We ran PBEsol on MgZn₂O₃ (magnesium zinc oxide) (P3m1) and found that its atomic volume is 12 Å^3/atom.
When GaBNP (P3m1) is calculated with rev-vdW-DF2, the atomic volume is 13 Å^3/atom.
We ran SCAN on BaSrHfZrO6 (P2/m) (at 6 GPa) and found that its atomic volume is 14 Å^3/atom.
When bcc Fe is calculated with PET-OMat-S (machine-learned potential), the atomic volume is 11 Å^3/atom. Experimentally, it has a volume of 11.73 Å³/atom (diffraction).